First-principles data

* Zr3S4Te2 in P-3m1, +1% biaxial strain in the (0001) plane: DFT-r2SCAN calculated band gap 0.0 eV
* orthorhombic Cr2Ni3Pt3 in No. 69: DFT-HSE06 (remark: doubtful: the cell isn't fully relaxed) calculated band gap 0.0 eV
* CuCdScS3 in Cm: HISS calculated band gap 3.1 eV
* tetragonal CaRu2SiP in No. 107: DFT-HSE06 calculated band gap 0.0 eV
* tetragonal NaLi2AgHfS4 in No. 111: DFT-r2SCAN calculated band gap 3.1 eV
* L11 PtCu, at p = 9 GPa: N12-SX calculated band gap 0.0 eV
* orthorhombic ordered Sn0.5Si0.5O2 in No. 65: DFT (LDA) calculated band gap 2.4 eV
* rhombohedral SrAg2PbCl6 in No. 148: SG4 calculated band gap 3.2 eV
* cubic TiVW2 in No. 216: DFT-HSE06 calculated band gap 0.0 eV
* cubic ordered PtAl0.75Ga0.25 in No. 229: DFT-PBEsol calculated band gap 0.0 eV
* orthorhombic PtPd2 in No. 63, uniaxially strained by -4.5% along [001], zero transverse strain: rev-vdW-DF2 calculated band gap 0.0 eV
* Sc3Ru2Si in P4/mmm: DFT-HSE06 calculated band gap 0.0 eV
* monoclinic nickel niobate in No. 12: PBEsol+DMFT calculated band gap 3.8 eV [expt.: NiNb2O6 (columbite-type orthorhombic, Pbcn): band gap 2.2 eV]
* Al3N2As in I-4m2, on the lattice of Al3N2P: DFT (LDA) calculated band gap 0.0 eV
* CaMnRhP2 in I-4m2: DFT-r2SCAN calculated band gap 0.0 eV
* trigonal IrSF in No. 156: r2SCAN+rVV10 calculated band gap 1.4 eV
* monoclinic ordered HfTe0.75Se0.25 in No. 5: DFT-HSE06 calculated band gap 0.0 eV
* orthorhombic RbHg2InSe4 in No. 23: RS-DDH calculated band gap 2.6 eV
* tetragonal Ag2CuIn in No. 123: DFT-HSE06 calculated band gap 0.0 eV
* orthorhombic PbZnO2 in No. 62, at p = 8 GPa: DD-r2SCANH calculated band gap 3.0 eV
* tetragonal ordered BeS0.5Se0.5 in No. 115, (100)-plane biaxial strain: +2%, cell clamped out of plane: PBEsol0 calculated band gap 4.0 eV
* zircon-type scandium vanadate: evGW0@PBEsol calculated band gap 5.2 eV [expt.: optical gap 3.49 eV (77 K, lowest band of the luminescence excitation spectrum)]
* Bi2O2Se in I4/mmm, at 5 GPa: DFT-HSE06 calculated band gap 1.3 eV
* VCu3 in P4/mmm: LDA (VWN) calculated band gap 0.0 eV